DFT results

Calculations on Ba2TiSnO6 [P4/mmm, tetragonal] ((001) plane strained biaxially by -0.75%) with GGA-PBEsol yield a calculated minimum direct band gap of 2.951 eV.
With LDA, we obtain for AlNbTe4 [I222, orthorhombic] ([010]–[001] shear strain: +2.25%) a calculated minimum direct band gap of 0.546 eV.
Calculations on anti-K2NiF4-type Ba4Sb2O (-3% [110] uniaxial strain) with GGA-PBE yield a calculated minimum direct band gap of 0.606 eV.
Calculations on Al3PAs2 [P3m1, trigonal] (in the unit cell of Ga3PAs2) with GGA-PBEsol yield a calculated minimum direct band gap of 1.903 eV.
Calculations on Pb2SSe [R-3m] with B3LYP yield a calculated minimum direct band gap of 1.473 eV. Experiment gives PbS0.5Se0.5 (alloy, Fm-3m) a band gap of 0.33 eV (300 K).
Calculations on YInAlN3 [P2_1, monoclinic] ([100]–[010] shear strain: +2.4%) with GGA-PBE yield a calculated minimum direct band gap of 2.167 eV.
With GGA-PBEsol, we obtain for CdMgSSe [P3m1, trigonal] a calculated minimum direct band gap of 1.083 eV.
With rSCAN, we obtain for Rb2ScAgBr6 [Fm-3m, cubic] a calculated minimum direct band gap of 3.353 eV.
With r²SCAN+D4, we obtain for SiCO4 [P2_1, monoclinic] ((010) plane strained biaxially by +2.4%) a calculated minimum direct band gap of 7.132 eV.
With r²SCAN, we obtain for HfSnTe2Se2 [C2, monoclinic] a calculated minimum direct band gap of 0.720 eV.
Calculations on Al2NP [P3m1, trigonal] with PBE0 yield a calculated minimum direct band gap of 0.855 eV.
With GW (G₀W₀@LDA), we obtain for S [P3_121, trigonal] a calculated minimum direct band gap of 3.233 eV.
With GW (G₀W₀@PBE), we obtain for WMoS2Se2 [P3m1, trigonal] ((0001) plane strained biaxially by -1.5%) a calculated minimum direct band gap of 2.132 eV. As measured, WMoS2Se2 (alloy, P63/mmc) has an optical gap of 1.74 eV (nanostructure, UV-Vis absorbance).
Calculations on cubic ScN ((001) plane strained biaxially by -0.75%) with HSE06 yield a calculated minimum direct band gap of 1.969 eV. As measured, unstrained ScN (rock-salt, Fm-3m) has a smallest direct gap of 2.1 eV.
With GW (G₀W₀@PBEsol), we obtain for Ge4SSe2Te [Pm, monoclinic] (+3.6% [100] uniaxial strain) a calculated minimum direct band gap of 1.131 eV.
Calculations on t-HfO2 (-0.8% [100] uniaxial strain) with GW (G₀W₀@PBE) yield a calculated minimum direct band gap of 6.214 eV. Experiment gives unstrained HfO2 (phase not stated) a smallest direct gap of 5.9 eV.
Calculations on Cd3In2GeO8 [Cm, monoclinic] ((001) plane strained biaxially by +2.25%) with HSE06@PBE yield a calculated minimum direct band gap of 1.693 eV.
With HSE06@PBE, we obtain for InGa3Se3S [P3m1] (+1.6% biaxial strain in the (0001) plane, other dimensions held) a calculated minimum direct band gap of 1.091 eV.
Calculations on AlB3N4 [R3m, rhombohedral] with GGA-PBE yield a calculated minimum direct band gap of 3.982 eV.
Calculations on Pb2TiSnO6 [P4/mmm, tetragonal] (at 5 GPa) with GGA-PBEsol yield a calculated minimum direct band gap of 1.782 eV.
With HSE06, we obtain for Mg3Zn2O5 [R-3m] a calculated minimum direct band gap of 3.995 eV.
With PBEsol0, we obtain for ordered In0.2Ga0.8As [I-4, tetragonal] a calculated minimum direct band gap of 1.686 eV. When In0.2Ga0.8As (alloy, F-43m) is measured, the band gap is 1.13 eV (film, 300 K, direct, epitaxial single crystal on (100) GaAs, n = 1e17 to 1e18 cm-3, electroreflectance).
With GGA-PBEsol, we obtain for MgZrO3 [I4/mcm, tetragonal] a calculated minimum direct band gap of 2.001 eV.
With PBE0@PBE, we obtain for pyrochlore La2Hf2O7 a calculated minimum direct band gap of 6.811 eV.